Calculated properties

SrCaPd2O6 (space group Amm2); TASK; calculated band gap 0.98 eV
HfPd2Si (space group P63/mmc), lattice fixed to that of HfPd2Al; r²SCAN; phonon-induced electrical resistivity parallel to the basal plane at 300 K 33.95 μΩ·cm; phonon-limited resistivity along the c axis at 300 K 132.3 μΩ·cm; electron-phonon interaction constant lambda 0.772; mean free path l_e of conduction electrons at 300 K 4.431 nm
HfTaAsP (space group P-6m2); GGA-PBEsol; near-Fermi-level density of states (DOS, window half-width ≈ 0.2 eV) 0.417 states/eV per atom; Voigt–Reuss–Hill shear modulus 88.70 GPa; Hill-averaged Young's modulus 225.7 GPa; second-order elastic constant C11 242.1 GPa; second-order elastic constant C12 112.0 GPa; second-order elastic constant C13 129.6 GPa
AlGaN2 (space group P4/nmm), 4 + 4 superlattice; GGA-PBEsol; lattice thermal conductivity at 300 K, averaged over x, y and z 11.96 W m-1 K-1; κ_lat ⊥ c at 300 K 12.48 W m-1 K-1; lattice thermal conductivity in the c direction at 300 K 10.90 W m-1 K-1; mean phonon thermal conductivity κ_ph at 300 K, excluding phonon-isotope scattering 12.01 W m-1 K-1
Hf2RhAu (space group P4/mmm); r2SCAN+SOC; near-Fermi-level density of states (DOS, window half-width ≈ 0.2 eV) 0.797 states/eV per atom; mean Fermi velocity ⟨v_F⟩ 4.701 10⁵ m/s
MnP-type NiSi (space group Pnma), -1% uniaxial strain along [100]; SevenNet-l3i5 (machine-learned potential); volume per atom 12.2 Å³/atom; vs experimental value: unstrained NiSi (Pnma): volume = 12.15 Å³/atom (diffraction)
Ag2InGaSe2Te2 (space group C2), +2% biaxial strain in the (001) plane; HSE; volume per atom 30.3 Å³/atom
VRh2Ag (space group Ama2); r2SCAN+D3(BJ)-ATM+SOC; near-Fermi-level density of states (DOS, window half-width ≈ 0.2 eV) 0.589 states/eV per atom
TaNb3P2N2 (space group Cm); optB88-vdW (remark: doubtful: it includes the strain energy of another functional's geometry); mixing energy relative to TaNb3P4 and TaNb3N4 in the Cm structure 242.9 meV per atom
Ta2NbAsP2 (space group Amm2); DFT-LDA; ΔE_f -0.93 eV/atom
tin(II) oxide (space group Pmn21); DFT-LDA (remark: without LO-TO splitting); top zone-centre optical mode 480 cm^-1
TaNb2Si3C6 (space group P3m1); rMS-RPBEl; ΔE_f 0.05 eV/atom
ordered PbS0.5Te0.5 (space group R-3m); r²SCAN; volume per atom 30.5 Å³/atom
ordered BaS0.25Se0.75 (space group P4/mmm); SCAN; reciprocal of the direction-averaged inverse hole effective mass 0.565 m₀
YHfRuAg (space group P4mm); r²SCAN; near-Fermi-level density of states (DOS, window half-width ≈ 0.2 eV) 0.639 states/eV per atom; mean Fermi velocity ⟨v_F⟩ 4.224 10⁵ m/s; direction-averaged ω_p 4.446 eV; ab-plane unscreened plasma frequency 4.399 eV; unscreened plasma frequency along c 4.541 eV; mean ρ_0 × λ over crystal directions 12.41 10⁻¹⁶ Ω m²
CuAgCdSnSTe3 (space group P1); HSE12s; reciprocal of the direction-averaged inverse hole effective mass 0.244 m₀
silver(I) hexafluoroantimonate (space group R-3); HISS (remark: without LO-TO splitting); top zone-centre optical mode 670 cm^-1
InSbTe3 (space group P21/m); PBE0 (remark: doubtful); calculated minimum direct energy gap 1.502 eV
BaSb2As2O11 (space group R-3m); r²SCAN; frequency of the lowest Γ-point optical mode (negative values denote imaginary frequencies) -186.7 cm^-1
ordered Mg0.25Zn0.75O (space group P-43m); r²SCAN; ΔE_f -1.93 eV/atom
CoAu2CuSn2 (space group Immm), +1.5% uniaxial strain parallel to [100]; r²SCAN (remark: not the ground state; doubtful); frequency of the lowest Γ-point optical mode (negative values denote imaginary frequencies) 44.98 cm^-1
MgZn4S3Se2 (space group R3m), uniaxial ε_[1-100] = +3.6%, ε_⊥ = 0; r²SCAN; E_strained − E_unstrained 9.229 meV per atom; σ (uniaxial, tension positive) 3.748 GPa
TiSnS2Te2 (space group P3m1); r2SCAN+D3(BJ); volume per atom 25.3 Å³/atom
V2In (space group I4/mmm); HSE; second-order elastic constant C13 91.85 GPa; second-order elastic constant C33 214.3 GPa; second-order elastic constant C44 114.9 GPa; Voigt-Reuss-Hill Poisson ratio ν_VRH 0.234; polycrystalline P-wave velocity 6.027 km s⁻¹; transverse sound velocity v_t of the polycrystalline aggregate 3.550 km s⁻¹
Cs4Zn4AsP3 (space group Imm2); HSE; maximum phonon frequency at Γ (simulation cell) 324.5 cm^-1; mixing energy relative to CsZnP and CsZnAs in the P63/mmc structure 2.624 meV per atom
LaGeN2F (space group Cmcm); PET-OMat-S (machine-learned potential) (remark: without LO-TO splitting); top zone-centre optical mode 923 cm^-1
In4Ga2P3Bi3 (space group Pmm2); HSE; volume per atom 29.5 Å³/atom
HfS (space group I41md); MACE-MPA-0+D3(BJ) (machine-learned potential); volume per atom 16.8 Å³/atom
CdMn4Se4Te (space group Cm); HSE (remark: not the ground state); calculated band gap 1.37 eV
W3Ag (space group Pm-3m); HSE; near-Fermi-level density of states (DOS, window half-width ≈ 0.2 eV) 0.423 states/eV per atom; mean Fermi velocity ⟨v_F⟩ 7.809 10⁵ m/s
La2InGa3Al4 (space group Amm2), +0.8% uniaxial strain parallel to [001]; GGA-PBEsol (remark: without LO-TO splitting); top zone-centre optical mode 292 cm^-1
Ru3AgCu2 (space group P4/mmm); HSE; volume per atom 13.6 Å³/atom